B1 FRb (001), 14.4 Å film by HSE06@PBE -> calculated band-gap energy 6.76 eV; vs measured: bulk FRb (rock salt, Fm-3m): band gap 10.3 eV (mostly low-temperature values)
HgMg3O6Zn2 (C2, No. 5) by revPBE+D3(BJ) -> hole effective mass (harmonic mean over directions) 0.700 mₑ
zinc-blende ZnS (F-43m), neutral H interstitial, 32-atom cell, Zn-rich by DFT (PBE) -> formation energy 2.40 eV
Se6VZr2, freestanding sheet by DFT-LDA -> magnetic moment 0.13 μ_B/atom
B1 BrNa by r2SCAN meta-GGA -> V/N 26.2 Å^3/atom; vs measured: volume 26.65 Å³/atom (305 K, diffraction)
Mo2C (Pbcn), (001) surface, 5.2 Å film by DFT (PBEsol) -> N(E) within ~0.2 eV of EF 0.694 states/eV per atom
fcc H3La (110), 11.7 Å film by DFT (PBEsol) -> ionisation energy 2.46 eV
SnSi3CGe3 (Cm) by DFT (PBEsol) -> bulk modulus B0 89 GPa